Computed values

We ran rigid-ion Morse (force field) on Ruddlesden-Popper Sr3Fe2O6 ((110) biaxial strain, ε = -2.4%) and found that its volume is 13 Å³/atom.

When SrSnHf2O6 (space group P4/mmm) (at 2 GPa) is calculated with PET-OMAD-S (machine-learned potential), the volume is 14 Å³/atom.

When monoclinic ordered Ge0.5Si0.5O2 (space group C2, #5) (C2-ordered, unlike-pair fraction 38%) is calculated with MACE-MPA-0 (machine-learned potential), the volume is 16 Å³/atom.

When NiCu (space group I41/amd) (+2.25% biaxial strain in the (001) plane) is calculated with PBE, the volume is 11 Å³/atom.

We ran PBE on rhombohedral ordered AlP0.5As0.5 (space group R3m, #160) ((11-20) biaxial strain, ε = +1.5%) and found that its volume is 23 Å³/atom.

We ran LDA on tetragonal ordered In0.5Al0.5Sb (space group P-4m2, #115) (4 GPa) and found that its volume is 29 Å³/atom.

When trigonal CuBiSbCl (space group P3m1, #156) (2 GPa) is calculated with PBE+D3(BJ), the volume is 28 Å³/atom.

When tetragonal ordered InP0.4As0.4Sb0.2 (space group I-4m2, #119) is calculated with LDA, the volume is 28 Å³/atom.

When monoclinic MoSSe (space group Cm, #8) is calculated with PBE+D3(BJ), the volume is 19 Å³/atom.

We ran MACE-MPA-0 (machine-learned potential) on tetragonal Ca2PbHf3O9 (space group P4/mmm, #123) and found that its volume is 14 Å³/atom.

When Pb3Sn2O7 (space group I4/mmm) is calculated with SevenNet-l3i5 (machine-learned potential), the volume is 15 Å³/atom.

When orthorhombic lead zirconate (PbZrO3) (space group Amm2, #38) ((001) biaxial strain, ε = -2%) is calculated with PBE, the volume is 15 Å³/atom. When unstrained PbZrO3 (Amm2) is measured, the volume is 14.36 Å³/atom (diffraction).

We ran LDA on In4SbAs3 (space group Pmm2) and found that its volume is 29 Å³/atom.

We ran PBE+D3(BJ) on rhombohedral antimony telluride (Sb2Te3) (space group R-3m, #166) and found that its volume is 31 Å³/atom. As measured, it has a volume of 31.97 Å³/atom (302 K, diffraction).

When FePt2Ni9 (space group Cmmm) is calculated with EAM (force field), the volume is 11 Å³/atom.

We ran PET-MAD-S 1.6 (machine-learned potential) on tetragonal ordered In0.5Ga0.25Al0.25P (space group I-4, #82) ((100) biaxial strain, ε = +1%) and found that its volume is 23 Å³/atom.

When orthorhombic SnSi2O6 (space group C222, #21) (2 GPa) is calculated with PBEsol, the volume is 16 Å³/atom.

We ran PBEsol on monoclinic ordered Ga0.5Al0.5N (space group Cm, #8) ((100) biaxial strain, ε = +2%) and found that its volume is 11 Å³/atom.

When WZ aluminum arsenide is calculated with PBEsol, the volume is 23 Å³/atom. In the lab, AlAs (F-43m) shows a volume of 22.67 Å³/atom (diffraction).

When hexagonal ordered MoS0.5Se0.5Te (space group P-6m2, #187) (P-6m2-ordered, unlike-pair fraction 0%) is calculated with LDA, the volume is 21 Å³/atom.

We ran PET-OMat-S (machine-learned potential) on zinc-blende AlP (space group F-43m) (-1% biaxial strain in the (001) plane) and found that its volume is 21 Å³/atom.

We ran PET-MAD-S 1.6 (machine-learned potential) on PbWO5 (space group Pc) and found that its volume is 14 Å³/atom.

We ran MACE-MPA-0+D3(BJ) (machine-learned potential) on orthorhombic ordered Al2Hf0.5Ti0.5O5 (space group Amm2, #38) ((001) biaxial strain, ε = -1.2%) and found that its volume is 11 Å³/atom.

We ran PET-OMat-S (machine-learned potential) on monoclinic Sc2In3GaN6 (space group Cm, #8) and found that its volume is 12 Å³/atom.

We ran PBEsol on cubic BaSnO3 (space group Pm-3m) and found that its volume is 14 Å³/atom. Measurements on BaSnO3 (Pm-3m) find a volume of 13.87 Å³/atom (diffraction).

We ran r²SCAN on trigonal ordered Sc0.25In0.25Al0.5N (space group P3m1, #156) (1.5 GPa) and found that its volume is 13 Å³/atom.

We ran PET-OMAD-S (machine-learned potential) on cubic In4PN3 (space group P-43m, #215) and found that its volume is 18 Å³/atom.

When rhombohedral Zr3O (space group R32, #155) (ε_[11-20] = -2%, uniaxial) is calculated with SevenNet-0 (machine-learned potential), the volume is 18 Å³/atom. Measurements on unstrained Zr3O (R-3c) find a volume of 17.83 Å³/atom (diffraction).

When rhombohedral ordered Hg0.5Zn0.5Te (space group R3m, #160) is calculated with PW91, the volume is 33 Å³/atom.

When Na2Mg2CO (space group R3m) is calculated with PBEsol, the volume is 15 Å³/atom.

We ran PBEsol on tetragonal Co2Pd (space group I4/mmm, #139) and found that its volume is 12 Å³/atom.

When orthorhombic BiSbV2O8 (space group Imm2, #44) is calculated with PBE+U, the volume is 12 Å³/atom.